DFT results

monoclinic ScTaO4 (scandium orthotantalate) (P21/c, no. 14)
functional: DFT-r2SCAN
density: 6.758 g/cm³
mean distance to the nearest neighbour: 1.990 Å
lattice constant a: 5.706 Å
lattice constant b: 4.775 Å
lattice constant c: 5.677 Å
β of the conventional cell: 112.9 °

orthorhombic Na2MgCl4 (Cmmm, no. 65)
functional: DFT-r2SCAN
density: 2.093 g/cm³
mean distance to the nearest neighbour: 2.593 Å
lattice constant a: 8.028 Å
lattice constant b: 11.10 Å
lattice constant c: 3.778 Å
mean distance from Na to its 6 nearest neighbours: 2.776 Å

tetragonal SnS2 (tin(IV) sulfide) (I4/mcm, no. 140)
functional: DFT-r2SCAN
density: 4.475 g/cm³
mean distance to the nearest neighbour: 2.396 Å
lattice constant a: 6.076 Å
lattice constant c: 7.350 Å
mean distance from the Sn site to its 8 nearest neighbours: 3.037 Å
experiment: SnS2 (hexagonal, P-3m1): density 4.5 g/cm³

tetragonal Pb2ScTaO6 (lead scandium tantalum oxide) (P4/mmm, no. 123)
functional: DFT-HSE06
density: 9.118 g/cm³
mean distance to the nearest neighbour: 2.139 Å
lattice constant a: 4.048 Å
lattice constant c: 8.184 Å
mean distance from the Sc site to its 6 nearest neighbours: 2.062 Å

orthorhombic V5Al (Cmmm, no. 65)
functional: DFT-r2SCAN
density: 5.743 g/cm³
mean distance to the nearest neighbour: 2.514 Å
lattice constant a: 4.321 Å
lattice constant b: 12.36 Å
lattice constant c: 3.049 Å
mean distance from the V site to its first shell of neighbours: 2.746 Å

tetragonal CuIn4AlS8 (P-42m, no. 111)
functional: DFT-HSE06
density: 3.909 g/cm³
mean distance to the nearest neighbour: 2.338 Å
lattice constant a: 5.626 Å
lattice constant c: 10.82 Å
mean distance from the S site to its 3 nearest neighbours: 2.422 Å

Cu2HfTe3 (P21/m)
functional: DFT-PBEsol
density: 8.063 g/cm³
mean distance to the nearest neighbour: 2.585 Å
lattice constant a: 6.512 Å
lattice constant b: 3.973 Å
lattice constant c: 10.96 Å
β of the conventional cell: 90.82 °

orthorhombic MnNiO2 (Cmmm, no. 65)
functional: DFT-PBEsol
density: 6.432 g/cm³
mean distance to the nearest neighbour: 2.052 Å
lattice constant a: 6.020 Å
lattice constant b: 8.339 Å
lattice constant c: 2.996 Å
mean distance from the Mn site to its 6 nearest neighbours: 2.112 Å

monoclinic Fr2CuAgS3O (Cm, no. 8)
functional: DFT-HSE06
density: 4.340 g/cm³
mean distance to the nearest neighbour: 2.339 Å
lattice constant a: 13.87 Å
lattice constant b: 6.143 Å
lattice constant c: 6.572 Å
β of the conventional cell: 94.20 °

trigonal TiWS3Se (P3m1, no. 156)
functional: r2SCAN+D3(BJ)
density: 5.894 g/cm³
mean distance to the nearest neighbour: 2.436 Å
lattice constant a: 3.277 Å
lattice constant c: 12.33 Å
mean distance from the W site to its 6 nearest neighbours: 2.475 Å

monoclinic Cd2ZnSeTeS (Cc, no. 9)
functional: DFT-HSE06
density: 5.314 g/cm³
mean distance to the nearest neighbour: 2.495 Å
lattice constant a: 12.86 Å
lattice constant b: 7.382 Å
lattice constant c: 6.963 Å
β of the conventional cell: 90.57 °

LiNbO3-type zinc tin trioxide (R3c, no. 161)
functional: DFT-r2SCAN
density: 6.857 g/cm³
mean distance to the nearest neighbour: 2.002 Å
lattice constant a: 5.270 Å
mean distance from the Zn site to its 3 nearest neighbours: 1.992 Å
experiment: a = 5.262, c = 14.003 Å (powder)